Computed values

We ran MACE-MPA-0 (machine-learned potential) on MoFeAl6 (C2/m) ((100) plane strained biaxially by +2.4%, remaining dimensions unchanged) and found that its strain energy is 15.29 meV atom⁻¹ and its average of the two in-plane principal stresses (tension taken as positive) is 6.759 GPa.
We ran PBE0@PBE on a two-dimensional (2D) nanosheet of ordered ZrS0.5Se1.5 and found that its calculated lowest direct band-gap energy E_dir is 2.144 eV.
When NaAu7O4 (C2/m) is calculated with DFT-PBEsol, the volume is 17 Å³ per atom.
We ran DFT (LDA) on FeCoGa2 (P2_1) and found that its total magnetic moment per atom is 0.5 μB/atom.
We ran PBE+D3(BJ) on VWS2Se2 (P-6m2) (lattice fixed to that of TaWS2Se2) and found that its nearest-neighbor distance averaged over all atoms is 2.465 Å and its ⟨d_NN⟩ (V site, 6-fold coordination) is 2.392 Å.
When B1 aluminium nitride is calculated with DFT-PBE, the mass density is 4.015 g/cm^3, the nearest-neighbor distance averaged over all atoms is 2.039 Å, the length of lattice vector a is 4.078 Å and the ⟨d_NN⟩ (N site, 6-fold coordination) is 2.039 Å. Experiment gives it a = 4.045 Å (powder). Experiment gives AlN (2H, P63mc) a density of 3.26 g/cm³.
We ran DFT-PBEsol on dimanganese phosphide (Mn2P) (P-62m) (spin-unpolarized) (remark: doubtful: the average over energy may be far from the value at the Fermi level itself, and can even change the other way) and found that its mean density of states in a window of roughly ±0.2 eV centred on E_F is 1.060 states/eV per atom.
We ran DFT-PBE on ordered Bi2Te0.5Se0.5 (P-3m1) and found that its calculated E_g is 0.0 eV.
When TlNaCl2 (R-3m) (lattice fixed to that of KNaCl2) is calculated with DFT-PBE, the wavenumber of the lowest-lying optical phonon at the Brillouin zone centre (negative if imaginary) is 59.67 1/cm.
We ran DFT-r2SCAN on VRhO3 (R3c) and found that its total magnetic moment per atom is 0.4 μB/atom.
We ran DFT (LDA) on Ca2HfRuO6 (I4/m) and found that its mean density of states in a window of roughly ±0.2 eV centred on E_F is 0.297 states/eV per atom, its electron spin polarization in an energy window around E_F is -85.30 % and its max. atomic spin moment m_s is 1.325 Bohr magnetons.
When YInAlN3 (P2_1) (under +1.2% shear between [100] and [010]) is calculated with PBE0, the calculated E_g is 3.9 eV.
We ran DFT (LDA) on CrTiCN (Cm) (+0.75% biaxial strain in the (001) plane) and found that its mean density of states in a window of roughly ±0.4 eV centred on E_F is 0.503 states/eV per atom and its max. atomic spin moment m_s is 1.317 Bohr magnetons.
When MnPtGa (P6_3/mmc) ((0001) plane strained biaxially by -2.4%) is calculated with DFT (LDA), the mean density of states in a window of roughly ±0.2 eV centred on E_F is 0.534 states/eV per atom, the electron spin polarization in an energy window around E_F is -39.12 %, the max. atomic spin moment m_s is 2.903 Bohr magnetons, the strain energy is 22.52 meV atom⁻¹ and the average of the two in-plane principal stresses (tension taken as positive) is -11.62 GPa.
When Li2RhGa (F-43m) is calculated with PET-OMat-S (machine-learned potential), the volume is 13 Å³ per atom. Experimentally, it has a volume of 13.72 Å³/atom (diffraction).
When SnPbGe2 (P-4m2) (-2% uniaxial strain along [001]) is calculated with DFT-PBEsol, the volume is 30 Å³ per atom.
We ran PW91 on CSi2O6 (C222) (remark: doubtful) and found that its harmonic average of the effective mass of holes over crystal directions is 2.463 m₀.
When CoCr2O4 (F-43m) (on the lattice of CoGa2O4) is calculated with DFT-PBE, the total magnetic moment per atom is 0.9 μB/atom. Experiment gives unstrained CoCr2O4 (spinel, Fd-3m) a saturation moment per atom of 0.0257 μB (4 K).
When IrCo2Pt (I-4m2) ((100) plane strained biaxially by +0.5%) is calculated with DFT-PBEsol, the mean density of states in a window of roughly ±0.2 eV centred on E_F is 1.505 states/eV per atom, the average Fermi velocity is 2.727 10⁵ m/s, the electron spin polarization in an energy window around E_F is -3.75 %, the max. atomic spin moment m_s is 1.412 Bohr magnetons, the strain energy is 0.698 meV atom⁻¹ and the average of the two in-plane principal stresses (tension taken as positive) is 1.807 GPa.
We ran GW (G₀W₀@PBE) on wolframite-type scandium orthoniobate (P2/c) and found that its calculated E_g is 5.2 eV. Experiment gives it a band gap of 4.8 eV (monoclinic wolframite-type, powder, UV-vis diffuse reflectance).
We ran DFT-PBE on Sr2PbNbO6 (P4/mmm) and found that its mean density of states in a window of roughly ±0.2 eV centred on E_F is 0.086 states/eV per atom.
We ran DFT-PBEsol on Pb2CO3Br2 (P4/mbm) (at 2.5 GPa) and found that its m_e* is 0.51 m₀.
When InSbSe3 (C2/m) is calculated with r²SCAN+D3(BJ), the E_f is -0.5 eV/atom.
When a two-dimensional (2D) nanosheet of CuGaSeTe is calculated with revPBE (remark: doubtful), the work function Φ is 4.7 eV.
When ZrNbCSi (R3m) (lattice fixed to that of TiNbCSi) is calculated with DFT-PBEsol, the mean density of states in a window of roughly ±0.2 eV centred on E_F is 0.585 states/eV per atom and the average Fermi velocity is 4.243 10⁵ m/s.
We ran PBE+D3 on lithium gallium oxide (LiGaO2) (P4/mmm) (uniaxial [001] strain of +1.6%) (remark: doubtful) and found that its wavenumber of the lowest-lying optical phonon at the Brillouin zone centre (negative if imaginary) is 163.4 1/cm.
We ran HSE06@PBE on ordered AlSe0.5S0.5 (P3m1) ((0001) plane strained biaxially by +1.5%) and found that its calculated E_g is 1.9 eV.
When ordered MoS0.5SeTe0.5 (P3m1) ((0001) plane strained biaxially by +1.5%) is calculated with PBE+D3(BJ), the harmonic average of the effective mass of holes over crystal directions is 0.857 m₀, the strain energy is 5.613 meV atom⁻¹ and the average of the two in-plane principal stresses (tension taken as positive) is 3.061 GPa.
When a two-dimensional (2D) nanosheet of GeGa2Te4 is calculated with DFT-PBE (remark: doubtful), the work function Φ is 5.0 eV.
When Zn2V2Nb2O9 (P-3c1) is calculated with PBE+U, the calculated gap between occupied and unoccupied bands at the sampled k-points (may overestimate the band gap, reported as 0 below 0.1 eV) is 0.81 eV.
When double perovskite Cs2AgInF6 (Fm-3m) is calculated with DFT-r2SCAN, the m_e* is 0.45 m₀.
When a two-dimensional (2D) nanosheet of ordered TiSe1.5S0.5 (+4.5% in-plane biaxial strain) is calculated with DFT-PBE, the ionization energy is 6.3 eV.